AcAgOTe (space group P4/nmm)
functional: DFT-HSE06
calculated density: 8.376 g/cc
average nearest-neighbor distance ⟨dNN⟩: 2.692 Å
cell parameter a: 4.351 Å
lattice constant c: 10.02 Å
⟨d⟩ from the Te site to its 4 NNs: 2.893 Å

tetragonal VMo3 (space group P4/mmm)
functional: DFT-HSE06
elastic Debye temperature θD: 481.9 K

InGaAl3Sb5 (space group R3m)
functional: DFT-PBEsol
ΔHf: -0.1 eV per atom

Ba2Y2LiAg3 (space group I4mm), -1.5% uniaxial strain along [001], other dimensions held
functional: DFT-r2SCAN
density of states N(E) averaged over approximately EF ± 0.2 eV: 0.863 states/eV per atom
strain-induced change in total energy: 1.060 meV atom⁻¹
applied uniaxial stress (σ > 0 for tension): -0.846 GPa

orthorhombic Ca2Cu2AsSb (space group Amm2)
functional: DFT-r2SCAN
density of states N(E) averaged over approximately EF ± 0.4 eV: 0.219 states/eV per atom

tetragonal Sc2TiGa (space group P4/mmm)
functional: DFT-r2SCAN
calculated density: 4.362 g/cc
average nearest-neighbor distance ⟨dNN⟩: 2.938 Å
cell parameter a: 3.200 Å
lattice constant c: 7.712 Å
⟨d⟩ from the Ti site to its 12 NNs: 3.098 Å

tetragonal MgZr3 (space group I4/mmm)
functional: HISS
remark: without LO-TO splitting
maximum zone-center phonon frequency (no LO-TO splitting): 265 1/cm

ZrTiN2 (space group P-3m1)
functional: DFT-r2SCAN
density of states N(E) averaged over approximately EF ± 0.2 eV: 0.341 states/eV per atom

Cr3Ge (space group Pm-3n), -4.5% biaxial strain in the (111) plane, other dimensions held
functional: v2-sregTM
density of states N(E) averaged over approximately EF ± 0.2 eV: 0.682 states/eV per atom

trigonal TiMo3CN3 (space group P3m1)
functional: DFT-PBEsol
remark: without LO-TO splitting
maximum zone-center phonon frequency (no LO-TO splitting): 697 1/cm

rhombohedral Zr2CrZn3 (space group R-3m)
functional: DFT-r2SCAN
density of states N(E) averaged over approximately EF ± 0.4 eV: 0.800 states/eV per atom
largest on-site spin moment: 2.978 μ_B

tetragonal La2InTe (space group P4/mmm)
functional: HISS
remark: without LO-TO splitting
maximum zone-center phonon frequency (no LO-TO splitting): 139 1/cm

hexagonal TiAg3 (space group P6_3/mmc), (0001)-plane biaxial strain: -2%
functional: DFT-PBEsol
out-of-plane strain normal to (0001): 1.457 %

hexagonal HoCo3B2 (space group P6/mmm), +3% uniaxial strain parallel to [11-20]
functional: DFT-PBEsol
net magnetic moment μ: 0.7 μ_B/atom
experiment: unstrained HoCo3B2 (P6/mmm): saturation moment per atom = 1.627 μB (magnetization at 4.2 K up to 7 T)

tetragonal YAg2Zn2 (space group I4/mmm), (110)-plane biaxial strain: -2.4%
functional: DFT-PBEsol
wavenumber of the lowest-lying optical phonon at the Brillouin zone centre (negative if imaginary): 95.80 1/cm

trigonal Pb3Hg2ZnS6 (space group P3m1)
functional: MS0
CBM effective mass: 0.17 m₀

rhombohedral SnP (tin monophosphide) (space group R3m)
functional: HSE06+D3(BJ)
remark: doubtful
computed smallest direct gap: 0.606 eV

tetragonal BaSrCa2P2O (space group I4mm), [001] axis strained by +1%, remaining dimensions unchanged
functional: DFT-PBEsol
remark: without LO-TO splitting
maximum zone-center phonon frequency (no LO-TO splitting): 383 1/cm

cubic MgYPdAg (space group F-43m)
functional: DFT-PBEsol
ΔHf: -0.5 eV per atom

In3GaP4 (space group R-3m)
functional: TASK
computed VBM–CBM gap: 0.0 eV
experiment: In0.75Ga0.25P (P63mc): band gap = 1.6 eV (nanostructure, 10 K, photoluminescence assigned to band-to-band emission)

tetragonal ordered Mg0.4Cd0.6Se (space group I-4m2)
functional: PBEsol+D3
atomic volume: 27 Å³ per atom

orthorhombic Ta3Co2Rh3 (space group Cmmm)
functional: DFT (LDA)
remark: doubtful: it includes the strain energy of another functional's geometry
mixing enthalpy with respect to Cmmm Ta3Rh5 and Cmmm Ta3Co5: 49.00 meV atom⁻¹

tetragonal Sr2AgAu4Sb3 (space group P-4m2), in the Ba2AgAu4Sb3 lattice
functional: DFT-r2SCAN
average nearest-neighbor distance ⟨dNN⟩: 2.917 Å
⟨d⟩ from the Sr site to its 16 NNs: 3.683 Å

ScSe (space group P63/mmc)
functional: OFR2
ΔHf: -1.7 eV per atom

rhombohedral CsPbBr3 (cesium lead bromide) (space group R-3c), (0001)-plane biaxial strain: -1.5%
functional: evGW0@r2SCAN
computed smallest direct gap: 3.260 eV

monoclinic hafnium oxide (space group P2_1/c)
functional: DFT-HSE06
computed smallest direct gap: 5.696 eV
experiment: smallest direct gap = 5.61 eV (monoclinic, powder, 300 K, diffuse reflectance)

orthorhombic ScSi2 (scandium disilicide) (space group Cmcm)
functional: DFT-r2SCAN
ΔHf: -0.5 eV per atom

tetragonal SbAsO4 (space group I4_1md)
functional: DFT-PBEsol
ΔHf: -1.2 eV per atom

tetragonal VCo2Zn (space group P4/mmm)
functional: PET-OMat-S (machine-learned potential)
wavenumber of the lowest-lying optical phonon at the Brillouin zone centre (negative if imaginary): 168.4 1/cm

rhombohedral Cu2CrBr6 (space group R-3)
functional: rVV10
ΔHf: -0.7 eV per atom

orthorhombic Ba4P2O (space group Cmce), (001)-plane biaxial strain: +0.5%
functional: DFT-PBEsol
computed VBM–CBM gap: 0.9 eV

tetragonal AgCuSc2Se4 (space group I-42m)
functional: GW (G0W0@HSE06)
computed VBM–CBM gap: 2.6 eV